Calculated properties

crystal & symmetry & system & expt. & theory & mean atomic volume [Å³ per atom] \\
\hline
BST50 & Fm$\bar{3}$m & +0.75% biaxial strain in the (001) plane & - & PBEsol & 12.3 \\
VReSe4 & #187 & - & - & PBE+D3(BJ) & 19.0 \\
MoN$_2$Nb & Pmma & - & - & PBEsol & 10.3 \\
LaNi2Ge2 & I4/mmm & - & - & PBEsol & 16.9 \\
HfW2VSi4 & Pm & - & - & r2SCAN & 14.6 \\
silica & Imma & +1.6% biaxial strain in the (100) plane & unstrained SiO2 (P3221): volume 13.03 Å³/atom (diffraction) & CHGNet 0.3.0 (machine-learned potential) & 19.4 \\
GaHf$_6$Sn & P$\bar{6}$m2 & - & - & PBE & 21.0 \\
ScF3 & Pnma & - & ScF3 (Pm-3m): volume 16.15 Å³/atom (300 K, diffraction) & PBE & 11.4 \\